Calculated properties

[SCAN] ThPt₂Si₂ (P4/nmm), -3% equibiaxial strain in (001), other strain components zero: density of states within about 0.2 eV of the Fermi level = 0.320 states/eV per atom
[SCAN] CdCu₅O₆ (Cm) (remark: doubtful: it includes the strain energy of another functional's geometry): formation energy = -0.62 eV per atom
[GGA-PBE] ordered Ga₀.₇₅Al₀.₂₅As (Amm2), -3% uniaxial deformation along [001]: longest distance from Ga to its first shell of neighbours = 2.491 Å, mean transverse strain = 0.981 %
[LDA] ordered HgS₀.₅Se₀.₅ (P3m1), -1.2% isotropic strain within the (0001) plane: energy relative to the unstrained cell = 1.860 meV/atom, mean in-plane stress, positive in tension = -0.926 GPa
[GFN1-xTB (tight binding)] WS2 (P63/mmc), +3% biaxial strain in the (0001) plane: calculated band gap = 1.19 eV [experiment: unstrained WS2 (P63/mmc): band gap 1.4 eV (indirect, bulk)]
[GGA-PBEsol] Na₂O (P6₃/mmc): calculated smallest direct gap = 1.516 eV
[SCAN] LiAlHf2O6 (P4/mmm) (remark: doubtful: it includes the strain energy of another functional's geometry): formation energy = -2.63 eV per atom
[GGA-PBEsol] L11 CoPt, moments aligned ferromagnetically: lattice constant a = 2.665 Å, lattice constant c = 12.73 Å, density = 16.16 g/cm³, mean distance to the nearest neighbour = 2.621 Å [experiment: CoPt (P4/mmm): density 15.5 g/cm³ (equiatomic permanent-magnet alloy)]
[GGA-PBE] CSi₂O₆ (C222): calculated band gap = 5.81 eV
[rev-vdW-DF2] ordered W₀.₂₅Mo₀.₇₅Te₂ (P6̄m2): mean electron effective mass = 0.49 electron masses
[GGA-PBEsol] ordered PbS₀.₂Te₀.₈ (I4/mmm) (remark: doubtful: the gap is so narrow that the bands may be inverted): hole mass (harmonic mean over directions) = 0.113 m_e
[GGA-PBEsol] rutile TiO2 (P42/mnm): formation energy = -3.14 eV per atom [experiment: formation enthalpy -939.73 kJ/mol (rutile, 298.15 K)]
[GGA-PBE] LuH₃O₃ (P6₃), +1.5% isotropic strain within the (112̄0) plane: mean electron effective mass = 0.45 electron masses
[r²SCAN] KSrCO₃F (P6̄m2): mean electron effective mass = 0.61 electron masses
[LDA] CrSb (P6₃/mmc), pressure: 7.5 GPa: volume = 17.4 Å³ per atom [experiment: CrSb (P63/mmc) at ambient pressure: volume 19.88 Å³/atom (diffraction)]
[vdW-DF-cx] SrGa2Se4 (Cccm): volume = 27.0 Å³ per atom